Calculated properties

Formula	Space group	System	Theory	Volume [Å³/atom]	experiment
Ca₂RhSi	#38	-	rev-vdW-DF2	23.9	-
δ-WN	P-6m2	-1% biaxial strain in the (10-10) plane	DFT-LDA	9.7	unstrained WN (P-6m2): volume = 10.23 Å³/atom (diffraction)
Ta2NbAsSb2	Amm2	-	r2SCAN+D3(BJ)	19.6	-
K₂Li₂O₄Pt	#12	+1% uniaxial strain along [001]	HSE06 hybrid DFT	12.1	-